How well do first-principles methods describe LaRu3B2 (P6/mmm)?

Volume
- calculated, MACE-MPA-0 (machine-learned potential): 13.97 Å³/atom
- calculated, PBEsol: 13.29 Å³/atom
- calculated, MS-B86bl: 13.51 Å³/atom
- calculated, PET-OMAD-S (machine-learned potential): 13.34 Å³/atom
- calculated, HSE06: 13.36 Å³/atom
- calculated, r2SCAN: 13.57 Å³/atom
- calculated, PET-MAD-S 1.6 (machine-learned potential): 13.65 Å³/atom
- calculated, LDA: 13.02 Å³/atom
- calculated, PBE: 13.72 Å³/atom
- calculated, PET-OMat-S (machine-learned potential): 13.7 Å³/atom
- calculated, GAM: 13.34 Å³/atom
- calculated, r²SCAN+SOC: 13.57 Å³/atom
- calculated, revTPSS: 13.36 Å³/atom
- experiment: 13.63 Å³/atom (diffraction)

Lattice constant c
- calculated, r2SCAN: 3.024 Å
- calculated, PBE: 3.027 Å
- calculated, PBEsol: 2.989 Å
- experiment: 3.006 Å (diffraction)

Lattice constant a
- calculated, PBEsol: 5.547 Å
- calculated, PBE: 5.6 Å
- calculated, r2SCAN: 5.578 Å
- experiment: 5.605 Å (diffraction)